Tl$_{2}$SeCl$_{6}$ [Fm-3m]
functional: r2SCAN+rVV10
magnetic moment per atom: 0.00 Bohr magnetons per atom

Co2Mn2W3O13 [Cmm2]
functional: PBE
magnetic moment per atom: 0.20 Bohr magnetons per atom

NaBiW2O8 [I-4]
functional: r2SCAN+rVV10
crystallographic density D$_{x}$: 7.75 g/cm^3
energy relative to competing phases: -13 meV per atom
cohesive energy per atom: 5.80 eV/atom

Ba$_{2}$Ag$_{2}$CoO$_{2}$Se$_{2}$ [I4/mmm]
functional: r2SCAN
V/N: 20.1 A^3/atom
measured: volume 19.85 Å³/atom (298 K, diffraction)